Calculated properties

At the PET-OMat-S (machine-learned potential) level, ZrB12 (Fm-3m) shows a formation energy from the elements of -0.21 eV per atom.
According to HSE03, VAsBr (Cmmm) (P = 3 GPa) has a magnetic moment per atom of 0.11 μ_B/atom.
According to DFT-PBEsol, Sn2ZrNbO6 (Pmm2) has a crystallographic density D_x of 6.197 g/cm^3, a mean nearest-neighbour (NN) spacing of 2.047 angstrom, a lattice constant a of 4.034 angstrom, a unit-cell parameter b of 8.102 angstrom, a c-axis lattice parameter of 4.243 angstrom and a Sn-site bond length averaged over the 4 nearest neighbours of 2.421 angstrom.
At the DFT-PBEsol level, Au4PbBi (F-43m) (remark: doubtful: it includes the strain energy of another functional's geometry) shows a formation energy from the elements of -0.05 eV per atom.
At the DFT-r2SCAN level, ZrN (P6_3/mmc) (under biaxial strain of +3% in the (0001) plane, other dimensions fixed) shows a N(E) within ~0.2 eV of E_F of 0.250 states/eV per atom.
According to DFT-PBE, monoclinic HfO2 (P2_1/c) (+3% strain along the [010] axis, no transverse cell relaxation) has a mean nearest-neighbour (NN) spacing of 2.102 angstrom, a shortest O–X distance (X in the first shell) of 2.070 angstrom and a maximum distance from O to its first-shell neighbors of 2.328 angstrom.
According to DFT-PBE, Pt2NCl (P4_2) (remark: doubtful) has a lattice constant a of 7.512 angstrom and a c-axis lattice parameter of 5.955 angstrom.
At the DFT-PBEsol level, In2ScYN4 (Pmmm) (ε_[001] = +3%, uniaxial) shows a maximum distance from N to its first-shell neighbors of 2.426 angstrom and a mean transverse strain ε_trans of -0.638 %.
According to DFT-PBEsol, GaAlIn2N2As2 (Fmm2) has a formation energy from the elements of -0.13 eV per atom.
According to DFT-PBEsol, orthorhombic NaBF4 has a static dielectric constant of 4.7.
At the mBJ level, AlGaIn2O6 (Cm) (ε_biax = -3.6% in the (100) plane) shows an effective mass of electrons of 0.37 m₀.
According to DFT-PBEsol, pyrochlore Bi2Sn2O7 (Fd-3m) (at 4.5 GPa) has a lattice constant a of 10.54 angstrom, a crystallographic density D_x of 8.707 g/cm^3, a mean nearest-neighbour (NN) spacing of 2.119 angstrom, a shortest O–X distance (X in the first shell) of 2.058 angstrom, a maximum distance from O to its first-shell neighbors of 2.282 angstrom and a dilatation ΔV/V of -2.497 %.
According to DFT-PBEsol, CrMo2VN4 (P-6m2) (shear strain of +3.6% between the [11-20] and [0001] directions) has a N(E) within ~0.2 eV of E_F of 0.466 states/eV per atom, a strain-induced change in total energy of 9.635 meV per atom and a shear stress τ of 9.539 GPa.
According to DFT-PBE, a nanosheet of GaSe (under an in-plane biaxial strain of -0.8%) has a strain-induced change in total energy of 1.313 meV per atom and an average in-plane stress σ_2D (+ tensile, − compressive) of -0.713 N/m.
At the PET-OMAD-S (machine-learned potential) level, NiPd2PtGe4 (Pm) (ε_biax = -4.5% in the (001) plane) shows a strain-induced change in total energy of 38.34 meV per atom and a mean biaxial stress (tension positive) of -8.940 GPa.
According to DFT-PBEsol, rock-salt ScN (Fm-3m) has a V/N of 11.2 Å³/atom. Experimentally, ScN (Fm-3m) has a volume of 11.46 Å³/atom (diffraction).
According to DFT-PBEsol, PtReS2Te2 (Imm2) (ε_biax = -1% in the (100) plane) has a lattice constant a of 6.928 angstrom, a unit-cell parameter b of 7.520 angstrom, a c-axis lattice parameter of 10.46 angstrom, a crystallographic density D_x of 8.538 g/cm^3, a mean nearest-neighbour (NN) spacing of 2.455 angstrom and a shortest Re–X distance (X in the first shell) of 2.321 angstrom.
At the DFT-PBEsol level, Sr2TiFeO6 (Fm-3m) (remark: doubtful) shows an arithmetic mean of the Voigt and Reuss shear moduli of 117.8 GPa, an E_Hill of 293.5 GPa, an elastic stiffness coefficient c11 of 348.2 GPa, an elastic stiffness coefficient c12 of 114.6 GPa, an elastic stiffness coefficient c44 of 118.5 GPa and a Voigt-Reuss-Hill Poisson ratio ν_VRH of 0.246.
At the DFT-PBEsol level, FeMnTe2 (P-3m1) (ε_biax = +1% in the (0001) plane) shows a magnetic moment per atom of 1.21 μ_B/atom.
According to vdW-DF-cx, FeB3N4 (P-6m2) (P = 1 GPa) has a V/N of 9.4 Å³/atom.
According to PBEsol+D3, AlGaCu2Se4 (I-4) has a formation energy from the elements of -0.48 eV per atom.
At the DFT (LDA) level, Ti3Ta2Nb3C4 (P3m1) shows a N(E) within ~0.4 eV of E_F of 0.716 states/eV per atom.
According to DFT-PBEsol, Pt2GaBi (Pmmn) (-3% biaxial strain in the (001) plane) has a lattice constant a of 3.961 angstrom, a unit-cell parameter b of 5.353 angstrom, a c-axis lattice parameter of 7.266 angstrom, a crystallographic density D_x of 14.42 g/cm^3, a mean nearest-neighbour (NN) spacing of 2.601 angstrom and a shortest Pt–X distance (X in the first shell) of 2.529 angstrom.
At the r²SCAN+rVV10 level, Ga4PAs3 (Amm2) (ε_biax = -3% in the (001) plane) shows an effective mass of electrons of 0.42 m₀. Measurements on GaP0.25As0.75 (alloy, F-43m) find an electron mass of 0.15 m_e (5.7e+18 carriers per cm³, 300 K, n-type, reflectivity and Faraday rotation).